crystal	space group	case	theory	remark	result	experiment
ZrO2	Pca21	(100) surface, 10.6 Å film	HSE06@PBE	doubtful: the cells may differ in a second way, such as a distortion that only some of them made, so their differences needn't come from the stated change	calculated lowest direct band-gap energy E_dir 5.639 eV	bulk ZrO2 (monoclinic, P21/c): smallest direct gap 5.3 eV (electron energy loss spectroscopy)
ScBSe3	I-4m2	(100) surface, 7.2 Å film	DFT (LDA)	doubtful: it includes the strain energy of another functional's geometry	γ_surf 0.5 J m⁻²	-
Ba2LaSbO6	R-3	Mg substituting for La, 1 in 4	BLYP	doubtful	total spin moment ms of the cell 0.000 Bohr magnetons; largest atomic spin magnetic moment 0.000 Bohr magnetons	-
ScHO2	Cmc21	two-dimensional crystal, 2-layer-thick film	HSEsol	-	ionization potential 6.4 eV	-
Ta4CN	P-3m1	B at the C position (B_C), 1 of 4 replaced	MACE-MPA-0 (machine-learned potential)	-	substitutional energy 0.9 eV	-
KNa4CuSb2	R-3m	-	DFT (LDA)	-	calculated widest gap in the density of states around EF 0.535 eV; calculated energy gap between occupied and unoccupied states 0.535 eV	-
Sc6AlIn3N10	Pm	-	PET-MAD-S 1.6 (machine-learned potential)	-	polycrystalline shear wave velocity 4.792 km/s; ΘD (elastic) 703.0 K	-
LuIn3	Pm-3m	(111) facet, t_film = 10.4 Å	DFT-PBEsol	doubtful	mean density of states in a window of roughly ±0.2 eV centred on EF 0.486 states/eV per atom	-
BiSbTe3	R3m	sheet, 2 layers	PBE+D3(BJ)	-	harmonic mean of the directional hole effective masses 0.234 mₑ	-
Janus PtSSe	P3m1	two-dimensional crystal, 1-layer-thick film	MS2	doubtful	ionization potential 6.5 eV	-
CoPdNi	P3m1	-	DFT-PBEsol	-	C12 154.8 GPa; C13 127.9 GPa; C33 386.6 GPa; C44 82.85 GPa; largest atomic spin magnetic moment 1.805 Bohr magnetons; VRH Poisson's ratio 0.308	-
CrPS4	C2/m	two-dimensional crystal, 1-layer-thick film	PET-OMat-S (machine-learned potential)	doubtful: it includes the strain energy of another functional's geometry	E_form -0.5 eV/atom	-
TaMo	Cmmm	(100) facet, t_film = 8.0 Å	DFT-r2SCAN	-	calculated VBM–CBM gap 0.0 eV	-
Pd2GeSi	Pmn21	(100) surface, 6.9 Å film	DFT-r2SCAN	doubtful: it includes the strain energy of another functional's geometry	γ_surf 1.3 J m⁻²	-
ordered SnS1.5Se0.5	Imm2	As at the Se position (As_Se), 1 of 4 replaced	HSEsol	-	calculated widest gap in the density of states around EF 0.436 eV; calculated energy gap between occupied and unoccupied states 0.000 eV	-
PbSnS2	Amm2	two-dimensional crystal, 1-layer-thick film	DFT (LDA)	doubtful	E_vac − E_CBM 2.9 eV	-
ordered PbTe0.5S0.5	R-3m	neutral O in an interstitial position (O_i), 28-atom supercell	HSE06@PBE	-	calculated widest gap in the density of states around EF 0.940 eV; calculated energy gap between occupied and unoccupied states 0.940 eV	-
RuNi2Al3	P2/m	-	DFT-PBEsol	-	mean density of states in a window of roughly ±0.4 eV centred on EF 0.407 states/eV per atom	-
NiAs-type NiBi	P63/mmc	(10-10) facet, t_film = 3.6 Å	DFT-PBE	-	mean NN distance 2.652 Å; distance between the top and bottom atomic planes of the slab 2.105 Å; minimum distance between any two atoms 2.622 Å	-
Ti3W3Al2C4	P-3m1	-	DFT-r2SCAN	doubtful: it includes the strain energy of another functional's geometry	E_form -0.4 eV/atom	-
SrCu2S2	I4/mmm	neutral H in an interstitial position (H_i), 45-atom supercell	DFT-HSE06	-	calculated widest gap in the density of states around EF 0.823 eV; calculated energy gap between occupied and unoccupied states 0.823 eV; total spin moment ms of the cell 0.993 Bohr magnetons; largest atomic spin magnetic moment 0.133 Bohr magnetons	-
YSc6N7	C2/m	-	LAK	doubtful: it includes the strain energy of another functional's geometry	E_form -2.0 eV/atom	-
InAl4Sb5	R3m	(11-20) surface, 8.9 Å film	DFT-PBE	-	mean NN distance 2.702 Å; distance between the top and bottom atomic planes of the slab 7.817 Å; minimum distance between any two atoms 2.672 Å	-
ZnGeCSe	I212121	under +3% of biaxial strain in the (100) plane (on the ordered crystal's own axes)	DFT-PBEsol	-	a-axis length 4.748 Å; lattice parameter b 5.256 Å; c-axis lattice parameter 10.92 Å	-
InGaS3	Cc	(010) facet, t_film = 6.7 Å	HSE06@PBE	-	ionization potential 7.1 eV	-
ZrV2W3Si3	Amm2	-	DFT-PBE	doubtful: it includes the strain energy of another functional's geometry	mixing enthalpy with respect to P-62m ZrWSi and P-62m VWSi 32.49 meV/atom	-
PbSnO2	P4mm	sheet, 3 layers	HSE06@PBE	doubtful	ionization potential 2.6 eV	-
RuCoAl2	P4/mmm	(110) facet, t_film = 8.2 Å	MACE-MPA-0 (machine-learned potential)	-	γ_surf 2.1 J m⁻²	-
ordered Ta0.5Nb0.5N	P-6m2	Bi at the Nb position (Bi_Nb) (site 1 of 2), 1 of 12 replaced	DFT (LDA)	-	calculated energy gap between occupied and unoccupied states 0.000 eV	-
zinc-blende SnC	F-43m	(110) facet, H-capped slab of thickness 3.6 Å	PBE+D3	-	ionization potential 5.0 eV	-
Sn2ZnO3	P21/m	sheet, 1 layer	r2SCAN+D3(BJ)	doubtful: it relaxed to a cell whose proportions differ from the given one's by over 8%	ionization potential 5.5 eV	-
Si3GeN4O2	P1	-	DFT (LDA)	-	E_form -1.7 eV/atom	-